First-principles data

PbHgTe2 (#31), under 1 GPa by PET-OMat-S (machine-learned potential) (remark: without LO-TO splitting) => highest phonon wavenumber at q = 0 (without LO–TO splitting) 130 cm^-1
calcite-type MgCO3, under 15 GPa by DFT-r2SCAN (remark: without LO-TO splitting) => highest phonon wavenumber at q = 0 (without LO–TO splitting) 1523 cm^-1 [expt.: MgCO3 (R-3c) at ambient pressure: highest zone-centre phonon = 1446 cm⁻¹ (single crystal, Raman)]
Ti2Ag (I4/mmm), -1.5% uniaxial strain along [001] by EAM (force field) (remark: without LO-TO splitting) => highest phonon wavenumber at q = 0 (without LO–TO splitting) 245 cm^-1
CuBiTe (#31) by SevenNet-0 (machine-learned potential) (remark: doubtful: it relaxed to a cell whose proportions differ from the given one's by over 8%; without LO-TO splitting) => highest phonon wavenumber at q = 0 (without LO–TO splitting) 140 cm^-1
YAu2Ge2 (#139), under 3 GPa by PET-OMat-S (machine-learned potential) (remark: without LO-TO splitting) => highest phonon wavenumber at q = 0 (without LO–TO splitting) 289 cm^-1
MgCdGe2As4 (#82), under 2 GPa by DFT-HSE06 (remark: without LO-TO splitting) => highest phonon wavenumber at q = 0 (without LO–TO splitting) 309 cm^-1
HgMg3Se3Te (#156) by DFT-PBEsol (remark: without LO-TO splitting) => highest phonon wavenumber at q = 0 (without LO–TO splitting) 284 cm^-1
Y2ScInN4 (#47) by DFT-PBEsol (remark: without LO-TO splitting) => highest phonon wavenumber at q = 0 (without LO–TO splitting) 589 cm^-1
TaMo2S2Se4 (#156) by rVV10 (remark: without LO-TO splitting) => highest phonon wavenumber at q = 0 (without LO–TO splitting) 356 cm^-1
YHf2TaO8 (I-4m2), on the lattice of YGe2TaO8 by DFT-r2SCAN (remark: without LO-TO splitting) => highest phonon wavenumber at q = 0 (without LO–TO splitting) 1075 cm^-1
Sn3GeS2Se6 (#156) by optB88-vdW (remark: without LO-TO splitting) => highest phonon wavenumber at q = 0 (without LO–TO splitting) 301 cm^-1
LiScSTe (#156), lattice parameters set to LiLuSTe values by HISS (remark: without LO-TO splitting) => highest phonon wavenumber at q = 0 (without LO–TO splitting) 358 cm^-1
LiTaIrAl (F-43m), at 12 GPa by DFT-r2SCAN (remark: without LO-TO splitting) => highest phonon wavenumber at q = 0 (without LO–TO splitting) 489 cm^-1
Tl4As3Bi (#215) by DFT-HSE06 (remark: without LO-TO splitting) => highest phonon wavenumber at q = 0 (without LO–TO splitting) 175 cm^-1
AgAu5Cd2 (I4/mmm), on the lattice of AgAu5In2 by DFT-r2SCAN (remark: without LO-TO splitting) => highest phonon wavenumber at q = 0 (without LO–TO splitting) 143 cm^-1
GaAl3SbAs3 (#156) by DFT-r2SCAN (remark: without LO-TO splitting) => highest phonon wavenumber at q = 0 (without LO–TO splitting) 380 cm^-1
CsKNa2Te2 (#99), (110) plane strained biaxially by +2.4% by DFT-HSE06 (remark: without LO-TO splitting) => highest phonon wavenumber at q = 0 (without LO–TO splitting) 173 cm^-1
rhombohedral BiAlO3 by DFT-r2SCAN (remark: without LO-TO splitting) => highest phonon wavenumber at q = 0 (without LO–TO splitting) 743 cm^-1
ordered In0.5Ga0.5Se (#156), under 1.5 GPa by r2SCAN+D3(BJ) (remark: without LO-TO splitting) => highest phonon wavenumber at q = 0 (without LO–TO splitting) 277 cm^-1
Ti2Ru3Bi2 (R3m) by PET-MAD-S 1.6 (machine-learned potential) (remark: without LO-TO splitting) => highest phonon wavenumber at q = 0 (without LO–TO splitting) 255 cm^-1
In3GaAs4 (Pmm2) by DFT-r2SCAN (remark: without LO-TO splitting) => highest phonon wavenumber at q = 0 (without LO–TO splitting) 245 cm^-1
high-temperature hexagonal BaAl2O4 by rigid-ion Morse (force field) (remark: without LO-TO splitting) => highest phonon wavenumber at q = 0 (without LO–TO splitting) 909 cm^-1
WNbMo6 (#38) by DFT-PBEsol (remark: without LO-TO splitting) => highest phonon wavenumber at q = 0 (without LO–TO splitting) 273 cm^-1
Ba3Ti2O7 (#139) by MACE-MPA-0 (machine-learned potential) (remark: without LO-TO splitting) => highest phonon wavenumber at q = 0 (without LO–TO splitting) 608 cm^-1